DFT results

Formula & Symmetry & Case & Functional & Remark & Highest optical phonon frequency at Γ [cm^-1] & experiment \\
\hline
trigonal GaIn$_{5}$Se$_{3}$S$_{3}$ & P3m1 & +0.75% biaxial strain in the (0001) plane & r2SCAN+D3(BJ) & without LO-TO splitting & 283 & - \\
trigonal Al$_{3}$In$_{3}$Sb$_{2}$As$_{4}$ & P3m1 & at 3 GPa & PET-OMAD-S+D3(BJ) (machine-learned potential) & without LO-TO splitting & 385 & - \\
tetragonal ordered Mg$_{2.5}$Cd$_{0.5}$Pt$_{2}$Au & I4/mmm & at 10 GPa & DFT (r2SCAN) & without LO-TO splitting & 350 & - \\
trigonal ordered Sc$_{0.5}$Ga$_{0.5}$N & P-3m1 & - & DFT (PBEsol) & without LO-TO splitting & 677 & - \\
tetragonal SnIn & P4/mmm & at 2 GPa & MACE-MPA-0 (machine-learned potential) & doubtful: it relaxed to a cell whose proportions differ from the given one's by over 8%; without LO-TO splitting & 114 & - \\
trigonal TlPbCsCl$_{6}$ & P312 & - & DFT (r2SCAN) & without LO-TO splitting & 240 & - \\
tetragonal PdZr$_{8}$ & I4/mmm & on the lattice of Ta8Pd & DFT (r2SCAN) & without LO-TO splitting & 240 & - \\
monoclinic NbCrSr$_{2}$O$_{6}$ & C2/m & at 2 GPa & DFT (r2SCAN) & not the ground state; without LO-TO splitting & 840 & - \\
monoclinic SnZnAg$_{2}$Se$_{3}$S & Cm & - & DFT (PBEsol) & without LO-TO splitting & 303 & - \\
tetragonal Hf$_{3}$Se$_{2}$ & I4/mmm & +1.5% uniaxial strain along [110], other dimensions held & r2SCAN+D3(BJ) & without LO-TO splitting & 201 & - \\
hexagonal Ir$_{3}$Ru$_{3}$MoTa & P-6m2 & - & PET-OMAD-S (machine-learned potential) & without LO-TO splitting & 246 & - \\
monoclinic HfGaInZnN$_{4}$ & Pm & - & PET-OMAD-S (machine-learned potential) & without LO-TO splitting & 710 & - \\
cubic InHgSc$_{2}$ & Fm-3m & - & DFT (r2SCAN) & without LO-TO splitting & 192 & - \\
tetragonal Ni$_{5}$AsTe$_{2}$ & I4/mmm & - & rVV10 & without LO-TO splitting & 262 & - \\
tetragonal GaK$_{2}$F$_{5}$ & P4/mmm & - & r2SCAN+D3(BJ)-ATM & without LO-TO splitting & 547 & - \\
Ga2Al4P3As3 & P3m1 & - & DFT (PBEsol) & without LO-TO splitting & 451 & - \\
orthorhombic RhIrRuW & Pmmm & - & DFT (PBEsol) & without LO-TO splitting & 212 & - \\
monoclinic Rb$_{4}$H$_{4}$TeS$_{3}$ & Cm & - & DFT (r2SCAN) & without LO-TO splitting & 4283 & - \\
chalcopyrite SnZnAs$_{2}$ & - & -2.4% uniaxial strain along [001] & DFT (r2SCAN) & without LO-TO splitting & 237 & - \\
15R-ZnS & - & -0.8% biaxial strain in the (0001) plane & DFT (PBEsol) & without LO-TO splitting & 342 & unstrained ZnS (F-43m): highest zone-centre phonon = 277 cm⁻¹ (Raman scattering at room temperature) \\
monoclinic InTl$_{3}$K$_{2}$Br$_{6}$ & C2 & +0.5% biaxial strain in the (001) plane & DFT (r2SCAN) & without LO-TO splitting & 126 & - \\
Ga2AlB2Sb5 & R3m & - & DFT (r2SCAN) & without LO-TO splitting & 568 & - \\
tetragonal ordered Rb$_{2}$S$_{0.5}$Se$_{0.5}$ & P4/mmm & +1% biaxial strain in the (001) plane, other dimensions held & HSE03+SOC & without LO-TO splitting & 150 & - \\
monoclinic Ag$_{5}$Ge & C2/m & - & DFT (r2SCAN) & without LO-TO splitting & 156 & - \\